Computed values

[PBE] PdWSi (space group Pnma), +1% biaxial strain parallel to (001): length of lattice vector a = 6.585 angstrom, length of lattice vector b = 3.675 angstrom, lattice parameter c = 7.390 angstrom, calculated density = 11.82 g/cm^3, mean NN distance = 2.440 angstrom, shortest W nearest-neighbour distance = 2.615 angstrom
[HSEsol] GaIn3Se4 (space group I422), at 0.5 GPa: theoretical smallest direct gap = 0.411 eV
[revPBE] NiSnO2Cl2, sheet (remark: doubtful): E_vac − EF = 4.91 eV
[r2SCAN] D0a Ni3Nb, -1.2% biaxial strain parallel to (010): length of lattice vector a = 4.166 angstrom, length of lattice vector b = 5.114 angstrom, lattice parameter c = 4.456 angstrom, calculated density = 9.409 g/cm^3, mean NN distance = 2.494 angstrom, shortest Ni nearest-neighbour distance = 2.478 angstrom; vs measured: Ni3Nb (Pmmn): a = 4.25, b = 5.11, c = 4.54 Å (diffraction, on the paper's own axes)
[PBE+U] ZnCoO2 (space group Cm), -1.5% biaxial strain parallel to (001): maximum site-projected spin moment = 2.511 μB
[PBEsol] TiHf2C3 (space group P2/m): shortest C nearest-neighbour distance = 2.214 angstrom, largest C–ligand distance in the first coordination shell = 2.300 angstrom
[rev-vdW-DF2] Mo5S4Se6 (space group P-3m1): electronic density of states near the Fermi level (within about 0.4 eV) = 0.437 states/eV per atom
[PBEsol] Sn4S5Se3 (space group Cm), -1.6% biaxial strain in the (001) plane: length of lattice vector a = 12.63 angstrom, length of lattice vector b = 7.303 angstrom, lattice parameter c = 7.469 angstrom, calculated density = 5.085 g/cm^3, mean NN distance = 2.596 angstrom, shortest Sn nearest-neighbour distance = 2.555 angstrom
[LDA] GaInSc2O6 (space group P-3m1), -2% biaxial strain parallel to (0001): theoretical band gap = 2.65 eV
[SevenNet-0 (machine-learned potential)] CaF2-type cobalt disilicide, +2% uniaxial deformation along [111], cell otherwise fixed (remark: without LO-TO splitting): highest optical phonon frequency at Γ = 297 cm^-1
[PET-MAD-S 1.6 (machine-learned potential)] Al2GaSb3 (space group P3m1): min. optical phonon freq. at Γ (imag. as negative) = 43.09 cm^-1
[r2SCAN] Ti3ZrN4 (space group Cmmm), +0.8% biaxial strain parallel to (001): electronic density of states near the Fermi level (within about 0.2 eV) = 0.419 states/eV per atom, total energy per atom referenced to zero strain = 2.273 meV/atom, half-trace of the in-plane stress tensor (compression negative) = 4.534 GPa
[PBE] ZnCdSeTe (space group P3m1): length of lattice vector a = 4.361 angstrom, lattice parameter c = 7.150 angstrom, calculated density = 5.419 g/cm^3, mean NN distance = 2.582 angstrom, shortest Zn nearest-neighbour distance = 2.487 angstrom, largest Zn–ligand distance in the first coordination shell = 2.673 angstrom
[LAK] Sr2Zr2O3Se3 (space group Pmmm): theoretical smallest direct gap = 1.371 eV
[MACE-MPA-0 (machine-learned potential)] rock-salt rubidium hydride (space group Fm-3m): shear modulus (VRH average) = 9.83 GPa, VRH Young's modulus = 24.70 GPa, elastic stiffness constant C11 = 33.25 GPa, elastic stiffness constant C12 = 8.72 GPa, elastic stiffness constant C44 = 8.47 GPa
[PET-MAD-S 1.6 (machine-learned potential)] GaAlInSb3 (space group Cm) (remark: without LO-TO splitting): highest optical phonon frequency at Γ = 314 cm^-1
[PBE] Au4PbSiSb4 (space group Amm2) (remark: doubtful): electronic density of states near the Fermi level (within about 0.2 eV) = 0.498 states/eV per atom
[HSE06@PBE] Ge8SSe7 (space group Cm), +2.4% biaxial strain parallel to (001): theoretical smallest direct gap = 1.571 eV
[PET-OMat-S (machine-learned potential)] C7Si5 (space group P3m1): formation energy per atom = 0.43 eV atom⁻¹
[PET-OMat-S (machine-learned potential)] NiRuSi4 (space group R-3m), at 3 GPa: V/N = 14.1 Å³ per atom
[PBE+U] CaCo2Ge2O8 (space group Cc): V/N = 14.6 Å³ per atom
[PBEsol] In7As3Sb4 (space group Cm): formation energy per atom = -0.11 eV atom⁻¹
[PBEsol] IrRuGeSi (space group P4mm), -1% biaxial strain parallel to (001): strain along the (001) plane normal = 1.064 %
[Stillinger-Weber (force field)] Cd3HgS2Se2 (space group P3m1), +3% biaxial strain parallel to (0001) (remark: without LO-TO splitting): highest optical phonon frequency at Γ = 344 cm^-1